DFT results

Formula  Space group  Method  Volume [Å^3/atom]  experimental value
Zr2SiN  P63/mmc  r²SCAN  15.5  -
HgCd4Te5  R3m  r2SCAN+rVV10  34.6  -
CeFe2Al8  Pbam  r²SCAN  16.3  -
eta2-CuAl  C2/m  r²SCAN  13.7  volume = 14.03 Å³/atom (diffraction)
La3Sn  Pm-3m  r2SCAN+rVV10  31.4  volume = 33.65 Å³/atom (diffraction)
Ta4Tc  I4/m  r²SCAN  17.2  -
Rb2SnI6  Fm-3m  r²SCAN  44.5  volume = 43.36 Å³/atom (diffraction)
W3CrB4  Amm2  r²SCAN  10.0  -
CaMn2P2  P-3m1  r²SCAN  19.4  -
V7Pt  Im-3m  r²SCAN  13.3  -
CsBe4P3  P4/mmm  r2SCAN+rVV10  16.9  -
Y5AsS4  Immm  r²SCAN  21.8  -
Ag2MgSiTe4  I-4  r²SCAN  31.2  -
LaThTe6  Amm2  r²SCAN  32.9  -
Na3LaO3  R-3  HSE  15.7  -
Sb4O5I2  P21/c  r2SCAN+rVV10  22.4  -
Sr3Pt3Si  C2/m  r²SCAN  25.1  -
Sc3MgAg4  P4/mmm  GGA-PBEsol  19.0  -
Tm2CO  C2/c  r²SCAN  14.3  -
YZn5  P6/mmm  r²SCAN  16.5  volume = 17.00 Å³/atom (diffraction)
DyCoSn  Pnma  r²SCAN  20.9  volume = 20.26 Å³/atom (diffraction)
Mg8Pb  I4/mmm  vdW-DF3-opt2  23.3  -
ScNbNi2Pb2  R3m  r²SCAN  19.1  -
Pb2HgO2Cl2  C2/m  HSEsol  21.5  -